cubic TiS2 in Fd-3m (at 6 GPa) was studied in DFT-PBE (remark: without LO-TO splitting), where its top optical phonon equals 400 cm⁻¹.
Within PET-OMat-S (machine-learned potential), VSi5C6 in P3m1 is found to have a volume of 10.7 Å³ per atom.
LaGdB8C4 in I4/mmm was studied in PET-OMat-S (machine-learned potential), where its shear modulus (Hill average) equals 81.12 GPa, its Young's modulus (Hill average) equals 215.7 GPa, its elastic constant C11 equals 278.6 GPa, its elastic constant C12 equals 227.9 GPa, its elastic constant C13 equals 79.86 GPa and its elastic constant C33 equals 578.6 GPa.
Within SevenNet-l3i5 (machine-learned potential), Ga4P3Sb in Amm2 (remark: without LO-TO splitting) is found to have a top optical phonon of 326 cm⁻¹.
Within DFT-r2SCAN, dititanium carbide in #227 is found to have a volume of 13.4 Å³ per atom.
Within DFT-PBEsol, SrAl<sub>2</sub>Si<sub>2</sub> in #164 ([0001] axis strained uniaxially by -1%) is found to have a lattice constant a of 4.185 Å, a lattice constant c of 7.255 Å, a density of 2.984 g/cm³, a mean distance to the nearest neighbour of 2.642 Å, a shortest distance from Al to its first shell of neighbours of 2.522 Å and a longest distance from Al to its first shell of neighbours of 2.574 Å. In the lab, unstrained SrAl2Si2 (trigonal CaAl2Si2-type, P-3m1) shows a = 4.19, c = 7.429 Å (powder XRD).
Mg<sub>2</sub>Zn<sub>3</sub>O<sub>5</sub> in #44 was studied in DFT-PBEsol, where its lattice constant a equals 3.244 Å, its lattice constant b equals 16.18 Å, its lattice constant c equals 4.516 Å, its density equals 4.552 g/cm³, its mean distance to the nearest neighbour equals 1.970 Å and its shortest distance from Mg to its first shell of neighbours equals 1.965 Å.
Within DFT-PBE, LaZn<sub>3</sub>Si<sub>2</sub> in #191 is found to have a lowest optical phonon at the zone centre (negative if imaginary) of 65.84 cm⁻¹.